DFT results

With BLYP, we obtain for Nb2AlC MAX phase in P6_3/mmc, no. 194 a lattice parameter a of 3.168 angstrom and a length of lattice vector c of 13.982 angstrom. Experimentally, Nb2AlC (P63/mmc) has a = 3.103, c = 13.83 Å.
Calculations on pyrite-type NiSe2 in Pa-3 with revPBE yield a lattice parameter a of 5.994 angstrom. As measured, it has a = 5.96 Å (pyrite).
Calculations on orthorhombic NaGe3P3 in Pmc2_1, no. 26 with vdW-DF2 yield a lattice parameter a of 3.771 angstrom, a unit-cell edge length b of 8.559 angstrom and a length of lattice vector c of 10.789 angstrom. In the lab, it shows a = 3.628, b = 8.407, c = 10.332 Å (93 K, diffraction, on the paper's own axes).
With revPBE+D3, we obtain for Cs2ZnSn3Se8 in P212121 a lattice parameter a of 7.814 angstrom, a unit-cell edge length b of 12.400 angstrom and a length of lattice vector c of 18.351 angstrom. In the lab, it shows a = 7.815, b = 12.653, c = 18.375 Å (293 K, diffraction, on the paper's own axes).
Calculations on orthorhombic Sr2Si5N8 in Pmn2_1, no. 31 with PBE0 yield a lattice parameter a of 5.700 angstrom, a unit-cell edge length b of 6.827 angstrom and a length of lattice vector c of 9.324 angstrom.
Calculations on hexagonal yttrium silicide YSi2 in P6/mmm, no. 191 with DFT-PBE yield a lattice parameter a of 4.096 angstrom and a length of lattice vector c of 3.963 angstrom. When YSi2 (P6/mmm) is measured, a = 3.83, c = 4.14 Å (diffraction).
Calculations on NaH3Se2O6 in P21/c with DFT-PBEsol yield a lattice parameter a of 5.758 angstrom, a unit-cell edge length b of 4.789 angstrom, a length of lattice vector c of 11.583 angstrom and a β of 118.06 deg.
With hybrid DFT (HSE06), we obtain for C15 LaRh2 a lattice parameter a of 7.622 angstrom. Experiment gives it a = 7.646 Å (C15, X-ray diffraction).
Calculations on orthorhombic strontium gallium sulfide SrGa2S4 in Fddd, no. 70 with vdW-DF2 yield a lattice parameter a of 12.641 angstrom, a unit-cell edge length b of 21.178 angstrom and a length of lattice vector c of 21.427 angstrom. Experimentally, it has a = 12.222, b = 20.501, c = 20.843 Å (orthorhombic layered, single crystal, 293 K, Fddd setting, single-crystal XRD, on the paper's own axes).
With DFT-PBE, we obtain for orthorhombic Rb4Ge(P2Se6)2 in Pca2_1, no. 29 a lattice parameter a of 14.986 angstrom, a unit-cell edge length b of 7.515 angstrom and a length of lattice vector c of 24.976 angstrom. Measurements on it find a = 14.188, b = 7.357, c = 24.291 Å (293 K, diffraction, on the paper's own axes).
Calculations on double perovskite Ba2ZnWO6 with vdW-DF3-opt2 yield a lattice parameter a of 8.124 angstrom. Experimentally, Ba2ZnWO6 (Fm-3m) has a = 8.118 Å (diffraction).
With r2SCAN+D3, we obtain for orthorhombic NiSO4 in Cmcm, no. 63 a lattice parameter a of 5.157 angstrom, a unit-cell edge length b of 7.812 angstrom and a length of lattice vector c of 6.248 angstrom. When it is measured, a = 5.155, b = 7.842, c = 6.338 Å (diffraction, on the paper's own axes).
Calculations on monoclinic CaAlSiN3 in Cc, no. 9 with r2SCAN+D3 yield a lattice parameter a of 9.817 angstrom, a unit-cell edge length b of 5.629 angstrom, a length of lattice vector c of 5.023 angstrom and a β of 90.14 deg.
Calculations on orthorhombic cesium copper zirconium sulfide CsCuZrS3 in Cmcm, no. 63 with DFT-PBEsol yield a lattice parameter a of 3.736 angstrom, a unit-cell edge length b of 15.243 angstrom and a length of lattice vector c of 9.718 angstrom. In the lab, it shows a = 3.781 Å (single crystal, 293 K, single-crystal X-ray diffraction, on the paper's own axes).
With rev-vdW-DF2, we obtain for CsAg5Te3 in P42/mnm a lattice parameter a of 14.636 angstrom and a length of lattice vector c of 4.561 angstrom. As measured, it has a = 14.67, c = 4.6 Å.
With revPBE+D3, we obtain for η-carbide-type Ti4Ni2O a lattice parameter a of 11.119 angstrom. Experiment gives it a = 11.328 Å (X-ray and neutron powder diffraction).